Task: estimate the M11-L result for KYS2 [P-3m1] (on the lattice of KBiS2).
Answer: onset of the high-absorption region (α ≥ 10/μm) 3.421 eV, 589 nm reflectivity 16.83 %, index of refraction at 589 nm 2.392, extinction coefficient κ (λ = 589 nm) 0.000, index of refraction at 193 nm 1.798 and extinction coefficient κ (λ = 193 nm) 1.343

Q: What does rev-vdW-DF2 give for 1T-HfS₂ (+2.4% axial strain in the [11̄00] direction) (remark: without LO-TO splitting)?
A: The ω_max(Γ) is 323 cm⁻¹.
In the lab, unstrained HfS2 (1T, P-3m1) shows a highest zone-centre phonon of 337.4 cm⁻¹ (single crystal, 300 K, Raman scattering).